Computed values

## B2 iron monosilicide, +1.5% biaxial strain in the (111) plane
r2SCAN+rVV10 results
energy relative to the unstrained structure: 5.725 meV per atom
average in-plane stress (σxx + σyy)/2 (tensile > 0): 6.086 GPa

## tetragonal V₂Au₃Zn intermetallic (space group P4/mmm)
PET-OMat-S (machine-learned potential) results
remark: not the ground state
minimum optical phonon frequency ω_min at the Γ point (imaginary modes negative): 52.95 cm-1

## scheelite-type lutetium orthovanadate (space group I4₁/a), +1% uniaxial strain along [110]
hybrid DFT (HSE06) results
computed min. direct gap: 4.088 eV
median optical transition energy: 8.348 eV
experimental value: unstrained LuVO4 (I41/amd): band gap 3.79 eV (normal-incidence reflectance maximum)

## tetragonal TiMoCo₃Al₃ intermetallic (space group P4̄m2)
DFT (PBEsol) results
average volume per atom: 12.7 A^3/atom

## hexagonal NbAg₂ intermetallic (space group P6/mmm), +1.12% shear strain between [0001] and [1-100]
DFT (r2SCAN) results
near-Fermi-level density of states (DOS, window half-width ≈ 0.2 eV): 0.287 states/eV per atom
average electron speed at the Fermi level: 5.173 10⁵ m/s
energy relative to the unstrained structure: 0.253 meV per atom
τ_shear: 0.425 GPa

## UGa2 (space group P6/mmm)
DFT (PBEsol) results
remark: doubtful: the cell's symmetry or starting geometry may have kept it from a lower structure
minimum optical phonon frequency ω_min at the Γ point (imaginary modes negative): 111.2 cm-1

## rhombohedral Sc₆TeO₁₂ (space group R3̄), at 12 GPa
DFT (r2SCAN) results
lowest photon energy hν with α ≥ 10 μm⁻¹: 5.406 eV
R(589 nm): 12.93 %
index of refraction n for 589 nm light: 2.123
optical extinction coefficient at a wavelength of 589 nm: 0.000
index of refraction n for 193 nm light: 2.773

## Nb5Ru (space group Cmmm), +4.5% shear strain between [001] and [100]
DFT (PBEsol) results
near-Fermi-level density of states (DOS, window half-width ≈ 0.2 eV): 0.756 states/eV per atom
energy relative to the unstrained structure: 5.747 meV per atom
τ_shear: 2.388 GPa

## Zn2GaGe (space group Pmma)
hybrid DFT (HSE06) results
computed band gap: 0.00 eV

## tetragonal VCo₄Ga₃ intermetallic (space group P4/mmm)
DFT (r2SCAN) results
computed band gap: 0.00 eV

## monoclinic magnesium cadmium copper oxide MgCd₂Cu₂O₅ (space group Cm)
hybrid DFT (HSE06) results
remark: not the ground state
largest single-site spin moment (m_max): 0.748 Bohr magnetons

## rhombohedral Pt₃Zn₄ intermetallic (space group R3̄m)
DFT (r2SCAN) results
near-Fermi-level density of states (DOS, window half-width ≈ 0.2 eV): 0.336 states/eV per atom
G_VRH: 35.79 GPa
Young's modulus (Voigt–Reuss–Hill average): 99.74 GPa
single-crystal elastic constant C11: 230.6 GPa
single-crystal elastic constant C12: 138.6 GPa
single-crystal elastic constant C13: 113.1 GPa

## rhombohedral yttrium scandium oxide YSc₃O₆ (space group R3̄)
MACE-MPA-0 (machine-learned potential) results
average volume per atom: 13.5 A^3/atom

## zeta′-Au₅Sn
SCAN results
remark: doubtful: it includes the strain energy of another functional's geometry
E_form: -0.01 eV/atom
experimental value: formation enthalpy -34.8 kJ/mol (ζ′, hcp)

## orthorhombic carbon diselenide (CSe₂) (space group Cmce), at 4 GPa
r2SCAN+D3(BJ) results
average volume per atom: 22.4 A^3/atom

## orthorhombic stannous oxide (SnO) (space group Pmn2₁), -1.5% biaxial strain in the (100) plane
TASK results
average electron effective mass: 0.36 m_e

## PtAg3Cu4 (space group Pmm2)
DFT (r2SCAN) results
a-axis lattice constant: 3.849 Å
cell parameter along the b axis: 3.973 Å
c-axis length: 7.424 Å
calculated density: 11.30 g/cm³
average nearest-neighbor distance: 2.630 Å
min. Pt–1NN distance: 2.611 Å

## Si3CSe8 (space group C2)
DFT (PBEsol) results
hole effective mass (harmonic mean over directions): 1.027 m_e
G_VRH: 6.81 GPa
Young's modulus (Voigt–Reuss–Hill average): 18.05 GPa
Poisson's ratio (Hill): 0.326
aggregate compressional wave velocity VP: 2.742 km/s

## CdAg3 (space group C2/m)
DFT (PBEsol) results
average volume per atom: 17.4 A^3/atom

## hexagonal ZnAu₂Ga intermetallic (space group P6₃/mmc)
vdW-DF3-opt2 results
average volume per atom: 17.6 A^3/atom

## CsNa2NbO4 (space group I-42m)
hybrid DFT (HSE06) results
average electron effective mass: 0.61 m_e

## tetragonal Pd₅ZnBi intermetallic (space group P4/mmm), +3% biaxial strain in the (001) plane, other dimensions held
DFT (LDA) results
remark: doubtful
near-Fermi-level density of states (DOS, window half-width ≈ 0.2 eV): 0.641 states/eV per atom

## trigonal Hf₂V₂SSe₇ (space group P3m1)
SOGGA results
near-Fermi-level density of states (DOS, window half-width ≈ 0.4 eV): 0.435 states/eV per atom
spin polarization ratio near the Fermi energy: -15.34 %
largest single-site spin moment (m_max): 0.971 Bohr magnetons

## hexagonal hafnium tungsten silicide HfWSi (space group P6̄2m)
PET-OMat-S (machine-learned potential) results
single-crystal elastic constant C44: 119.9 GPa
Poisson's ratio (Hill): 0.288
aggregate compressional wave velocity VP: 4.937 km/s
shear sound speed (polycrystalline): 2.692 km/s
Debye temperature from elastic constants: 350.6 K

## tetragonal Hf₄ZrBN₄ (space group I4/m)
DFT (r2SCAN) results
E_form: -1.79 eV/atom

## orthorhombic rubidium cadmium germanide Rb₂CdGe (space group Cmcm)
DFT (r2SCAN) results
average volume per atom: 37.4 A^3/atom

## MgVN2 (space group R-3m), spins alternating (10-11) planes
hybrid DFT (HSE06) results
total magnetic moment per atom: 0.00 μB per atom

## monoclinic Ga₈AsP₃Sb₄ (space group C2), on the lattice of Al8AsP3Sb4
SOGGA11 results
hole effective mass (harmonic mean over directions): 0.132 m_e

## triclinic Nb₂MoWS₆Se₂ (space group P1), -3% biaxial strain in the (001) plane, other dimensions held
r2SCAN+D3(BJ) results
average nearest-neighbor distance: 2.424 Å
min. Nb–1NN distance: 2.423 Å
distance from Nb to its farthest first-shell neighbor: 2.590 Å

## monoclinic B₄SbAsP₂ (space group Pm), +4.5% shear strain between [010] and [001]
AM05 results
computed band gap: 0.21 eV

## trigonal Nb₃MoSe₂Te₆ (space group P3m1)
rev-vdW-DF2 results
near-Fermi-level density of states (DOS, window half-width ≈ 0.4 eV): 0.684 states/eV per atom

## trigonal hafnium tantalum niobium nitride Hf₃Ta₂NbN₆ (space group P3m1)
DFT (PBEsol) results
average volume per atom: 10.9 A^3/atom